First-principles data

At the GFN1-xTB (tight binding) level, As1 Ga4 P3 [P-43m, #215] shows a volume of 22.8 Å³/atom. According to DFT (r2SCAN), GaBNP [P3m1] has a volume of 11.8 Å³/atom. At the AM05 level, InAlO3 [C2/m] shows a volume of 12.0 Å³/atom. According to DFT-PBE, Cs2 F6 Ti1 [P-3m1, #164] has a volume of 19.8 Å³/atom. Experimentally, it has a volume of 18.59 Å³/atom (295 K, diffraction). At the PET-OMAD-S (machine-learned potential) level, In1 Ni2 Ti2 [P4$_{2}$/mnm, #136] shows a volume of 14.5 Å³/atom. According to DFT-PBEsol, C1 Ge1 Re2 Y1 [Cmcm, #63] has a volume of 15.9 Å³/atom. According to GFN1-xTB (tight binding), Al2 As3 Ga3 P2 [Cm, #8] has a volume of 22.5 Å³/atom. At the PET-MAD-S 1.6 (machine-learned potential) level, Ge1 Si9 Sn2 [Fmm2, #42] shows a volume of 23.8 Å³/atom. According to PET-OMat-S (machine-learned potential), As1 Fe2 S2 Sb1 [P-1, #2] has a volume of 15.6 Å³/atom. At the PBE+D3(BJ) level, Ag1 P2 S6 Sc1 [P-31c, #163] shows a volume of 20.5 Å³/atom. In the lab, Ag1 P2 S6 Sc1 (P-31c) shows a volume of 21.28 Å³/atom (diffraction). According to DFT (r2SCAN), rock-salt YN [Fm-3m, #225] has a volume of 14.7 Å³/atom. Experiment gives it a volume of 14.50 Å³/atom (diffraction). At the SevenNet-0 (machine-learned potential) level, Ca1 F8 Zn3 [Pm-3m, #221] shows a volume of 11.6 Å³/atom. According to MACE-MPA-0 (machine-learned potential), Cd1 Mg2 O4 Zn1 [P4/mmm, #123] has a volume of 11.0 Å³/atom. According to MACE-MPA-0+D3(BJ) (machine-learned potential), monoclinic InSe has a volume of 26.4 Å³/atom. At the DFT-PBEsol level, TiIrSi2 [P21/m] shows a volume of 14.0 Å³/atom. At the DFT (r2SCAN) level, Mn1 Mo4 Ni2 Pt1 [P4/mmm, #123] shows a volume of 13.5 Å³/atom.